Calculated properties

Calculations on monoclinic ordered Na2Al0.5In0.5I3 (space group C2/m, no. 12) with DFT (PBEsol) (remark: doubtful: it relaxed to a cell whose proportions differ from the given one's by over 8%) yield a static εr of 14.9.

Calculations on monoclinic BiSbV2O8 (space group P2, no. 3) with DFT (r2SCAN) yield a static εr of 25.1.

Calculations on hexagonal CaGaAsO (space group P6_3mc, no. 186) with r2SCAN+D3(BJ)-ATM yield a static εr of 12.8.

With DFT (r2SCAN), we obtain for BaCu2S2 (space group I41/amd) (-3% biaxial strain in the (001) plane) a static εr of 13.2.

With DFT (PBEsol), we obtain for SrAl2Te4 (space group P4/nbm) (-1% biaxial strain in the (110) plane) (remark: doubtful) a static εr of 11.7.

Measurements on unstrained BaMoO4 (I41/a) find a static permittivity of 8.6 (polycrystal, microwave dielectric measurement). Calculations on scheelite-type BaMoO4 (space group I41/a) (-1.5% biaxial strain in the (001) plane) with DFT (PBEsol) yield a static εr of 10.1.

With DFT (PBEsol), we obtain for rhombohedral ordered Mg0.25Zn0.75S0.5Se0.5 (space group R3m, no. 160) (+1% uniaxial strain along [0001], other dimensions held) a static εr of 9.2.

Calculations on Ir2SbAsSe2 (space group P21) (-0.75% uniaxial strain along [001]) with DFT (r2SCAN) yield a static εr of 19.8.

With DFT (PBEsol), we obtain for rhombohedral NaScAg2Cl6 (space group R3, no. 146) (+1.5% biaxial strain in the (0001) plane, other dimensions held) a static εr of 11.1.

With DFT (r2SCAN), we obtain for tetragonal LaLuV2O8 (space group I-4m2, no. 119) (+1% biaxial strain in the (001) plane) a static εr of 13.0.

Calculations on ScAlO3 (space group P21/m) (-1.5% biaxial strain in the (100) plane) with DFT (PBEsol) yield a static εr of 10.0.

Calculations on rhombohedral BaMgTe2 (space group R3m, no. 160) with DFT (PBEsol) yield a static εr of 15.8.